Simulation summary

* Ba<sub>3</sub>Au<sub>3</sub>Zn (space group Imm2): r2SCAN meta-GGA net moment 0.00 μB per atom
* SrLa<sub>5</sub>Se<sub>8</sub> (space group I-4): r2SCAN+rVV10 net moment 0.00 μB per atom
* tungsten sulfoselenide (space group P-3m1): r2SCAN+D4 density 8.37 g/cm³, energy above competing phases 11 meV/atom
* Mo11FeSi24 (space group C2), (010) surface: r2SCAN meta-GGA (remark: may be polar) surface energy 1.92 J/m²
* cubic scandia (space group Ia-3): r2SCAN+rVV10 energy of formation -3.91 eV per atom [experimental value: formation enthalpy = -455.4 kcal/mol (298 K)]
* PbTi<sub>2</sub>SnO<sub>6</sub> (space group Amm2): r2SCAN meta-GGA density 6.40 g/cm³, energy above competing phases 46 meV/atom, cohesive energy 5.76 eV/atom
* Mg<sub>2</sub>Ni<sub>4</sub>C (space group I4<sub>1</sub>/amd), (001) facet, non-spin-polarized: r2SCAN meta-GGA work function 4.02 eV
* lutetium arsenate (space group I4<sub>1</sub>/a): HSE06 hybrid DFT calculated band gap 5.87 eV
* zinc-blende indium(III) phosphide (space group F-43m), phosphorus on the indium site: the study of a defect in DD-RSH-CAM (with r2SCAN+rVV10's lattice and size correction) defect's donor level by DD-RSH-CAM, below the conduction-band bottom 0.26 eV, defect's deepest level by DD-RSH-CAM, from the nearer band edge 0.48 eV
* YCo<sub>4</sub>B (space group P6/mmm): r2SCAN meta-GGA energy of formation -0.21 eV per atom
* Ti<sub>5</sub>Ta<sub>2</sub>Nb<sub>5</sub> (space group C2/m): r2SCAN meta-GGA density 8.34 g/cm³, energy above competing phases 44 meV/atom, cohesive energy 5.92 eV/atom, states at Fermi level 1.35 per eV per atom
* CaScGaO4 (space group R3m), (11-20) surface: r2SCAN meta-GGA ionization potential 5.01 eV
* MnFe2Co3 (space group P4/mmm): r2SCAN meta-GGA root-mean-square Fermi velocity 8.26 10⁵ m/s, plasma frequency along a 4.57 eV, plasma frequency along b 4.57 eV, plasma frequency along c 5.04 eV
* B2 PdAl (space group Pm-3m), (111) facet: r2SCAN meta-GGA work function 4.53 eV
* Ca<sub>7</sub>Mo<sub>4</sub>O<sub>19</sub> (space group C2/m): r2SCAN meta-GGA energy of formation -2.75 eV per atom
* FeIn(BO3)2 (space group R-3), start: r²SCAN: spin-polarised G0W0 from r2SCAN margin from the conduction edge up to the lowest empty d level by G0W0 from r2SCAN 0.00 eV
* Tb<sub>3</sub>Ni<sub>6</sub>Al<sub>2</sub> (space group Im-3m): r2SCAN meta-GGA energy of formation -0.54 eV per atom
* Mn<sub>15</sub>Ni<sub>16</sub>Pd (space group Fm-3m): r2SCAN meta-GGA energy of formation -0.28 eV per atom
* Al<sub>7</sub>SbC<sub>32</sub>N<sub>16</sub>H<sub>32</sub>Br<sub>24</sub> (space group C2): DD-r2SCANH with spin-orbit coupling calculated band gap 3.85 eV
* rock-salt MnN (space group Fm-3m), dilute Cl solute: r2SCAN meta-GGA heat of solution of Cl on N's site 1.50 eV, heat of solution of Cl on N's site at saturation 3.64 eV, change of volume by one atom of Cl on N's site 14.8 Å³
* ordered Ga<sub>0.5</sub>Al<sub>0.5</sub>Bi (space group I-42d): r2SCAN+rVV10 calculated band gap 0.00 eV
* La<sub>4</sub>Pb<sub>2</sub>Bi (space group I-42d), (310) facet: r2SCAN+rVV10 surface energy 0.98 J/m²
* SrNdCuS3 (space group Pnma): r2SCAN+rVV10 energy of formation -1.93 eV per atom
* ordered In<sub>0.75</sub>Al<sub>0.25</sub>N (space group Cm): derived from a search for surface states (r2SCAN) (remark: may differ on a face or cut of like energy) share of the crystal's semilocal gap that the face keeps 67 %
* indium gallium zinc oxide (space group R3m): r2SCAN, without spin-orbit coupling, over all directions mean electron mass 0.23 electron masses [experimental value: ZnInGaO4 (R-3m): electron mass = 0.2 m_e (Seebeck coefficient against carrier density)]
* ilmenite-type cadmium metagermanate: HSE06 hybrid DFT calculated least direct gap 3.59 eV
* Ti<sub>2</sub>CN (space group R-3m): r2SCAN meta-GGA net moment 0.00 μB per atom
* Li2SnN2 (space group P-3m1): HSE06 hybrid DFT calculated band gap 3.18 eV
* Ba<sub>9</sub>In<sub>4</sub>H (space group I4/m): r2SCAN+rVV10 net moment 0.00 μB per atom
* NiAs-type ScTe (space group P63/mmc), (10-10) surface: the study of adsorption in HSE06+D4 (starting from r2SCAN+rVV10's structures) adsorption energy of H by HSE06+D4 -1.08 eV, adsorption energy of CH3 by HSE06+D4 -0.49 eV, adsorption energy of H less that of CH3 by HSE06+D4 -0.59 eV
* Cu<sub>3</sub>AsS<sub>4</sub> (space group I-42m): r2SCAN meta-GGA energy of the cheapest swap of two unlike atoms 1.66 eV
* In<sub>8</sub>Se (space group I4/mmm): r2SCAN+rVV10 energy of formation -0.05 eV per atom